Within DD-r2SCANH, Mo substituting for Ta in SbTaO4 (Pnna) (1 in 8) (remark: doubtful) is found to have a calculated widest gap near the Fermi level of 2.523 eV. As measured, undoped SbTaO4 (Pna21) has a band gap of 3.7 eV (powder, diffuse reflectance). Te_S (site 1 of 2) in tetragonal SnS (P4/m) (1 of 16 replaced) was studied in HSE12+SOC, where its calculated widest gap near the Fermi level equals 0.983 eV and its calculated gap between filled and empty levels equals 0.983 eV. In the lab, undoped SnS (Pnma) shows a band gap of 1.08 eV (300 K, optical absorption).